Crystal  Space group  System  experiment  Functional  Remark  Result
monazite-type YPO₄  -  -  YPO4 (I41/amd): optical gap = 8.55 eV (powder, 7 K, exciton peak in VUV luminescence excitation spectrum)  HSE06 hybrid DFT  -  theoretical direct band gap 7.63 eV
Sr₂₄Hf₅ZrO₃₆(011̄1) surface  P3̄, #147  -  -  r2SCAN meta-GGA  -  surface formation energy 1.03 J/m2
PdAu6  R-3m  (10-10) surface  -  DFT (PBEsol)  -  work function Φ 5.24 eV
Ag3AsS4  Pmn21  -  -  r2SCAN+rVV10  -  formation enthalpy -0.14 eV per atom
Sc₂Ni₂Si  Immm, #71  -  -  DFT (PBEsol)  -  G 48 GPa; tensile modulus 128 GPa
Zr₂Fe₃Ir  R3̄m, #166  -  -  r2SCAN meta-GGA  -  calculated density 9.68 g/cm³; formation energy ΔE_cp relative to the most competing phases -3 meV/atom; cohesive energy of the solid 5.84 eV per atom; D(E_F) 0.68 per eV per atom
HfP₂S₆  Fdd2, #43  -  -  HSE06 hybrid DFT  -  theoretical direct band gap 3.40 eV; bandgap calculated with spin–orbit coupling (SOC) 3.31 eV; calculated density 2.79 g/cm³; formation energy ΔE_cp relative to the most competing phases -32 meV/atom
LaGaSn(0 4 1) surface  Cmcm, #63  -  -  r2SCAN+rVV10  perhaps lowered by a distortion  surface formation energy 0.45 J/m2
Ag8Hg16In7RuSe32  P1  -  -  r2SCAN+rVV10  -  mean atomic volume 27.9 Å³ per atom
AgZnInTe₃  Cm, #8  -  -  derived from HSE06, and from the study of doping limits (r2SCAN+rVV10, against HSE06's band edges)  -  energy difference between the n-type and p-type doping limits 0.71 eV
Y₆C₂N  C2/m, #12  -  -  DFT-LDA  -  mean atomic volume 20.9 Å³ per atom
Ca₂Al₃Sn(101̄7) surface  R3̄m, #166  -  -  r2SCAN meta-GGA  -  surface formation energy 0.79 J/m2
Bi₁₅Sc₁₆TaS₄₈  R3, #146  -  -  r2SCAN meta-GGA  -  K_0 68 GPa
Ba₂₄RhMo₇O₄₈  P1̄, #2  -  -  r2SCAN meta-GGA  -  formation enthalpy -2.73 eV per atom
Ti4MoTe4  I4/m  -  -  DFT (PBEsol)  -  mean atomic volume 20.5 Å³ per atom
Pt₁₅RuSe₁₆  Fmmm, #69  -  -  r2SCAN meta-GGA  -  calculated density 10.25 g/cm³; formation energy ΔE_cp relative to the most competing phases 75 meV/atom; cohesive energy of the solid 4.45 eV per atom
Ti₅Al₂C₃ MAX phase  -  chlorine interstitial defect (Clᵢ)  -  r2SCAN meta-GGA  -  binding energy of a single interstitial Cl atom -0.94 eV; relaxation volume Ω_rel of an interstitial chlorine atom 13.9 Å3; change in total magnetic moment of the cell on adding one Cl atom 0.00 μB
Fe3PdAs8  P2/m  -  -  r2SCAN meta-GGA  -  net magnetic moment μ 0.01 μB/atom
Ni₅Ga₂Sb(1 1 4) surface  I4/mmm, #139  slab: large  -  RPBE  -  RPBE-calculated hydrogen adsorption energy ΔE_H* -0.566 eV
Co₄Al₃Si  P4/mmm, #123  -  -  r2SCAN, from the Fermi surface  -  mean intraband plasma frequency 4.47 eV
ilmenite CdTiO3  R-3  -  -  the study of doping limits (r2SCAN, against HSE06's band edges)  -  VBM-referenced Fermi energy at the hole-doping limit 1.70 eV; E_C − E_F at the n-type doping limit 0.88 eV
Pd₂₀Sb₇  R3̄, #148  -  -  r2SCAN+rVV10  -  K_0 163 GPa
HfPd2  I4/mmm  -  -  r2SCAN meta-GGA  -  average energy of a set of vacancies 1.96 eV
Rb₁₆Hg₇ZnF₃₂  Pmmm, #47  -  -  r2SCAN0  -  mean atomic volume 19.8 Å³ per atom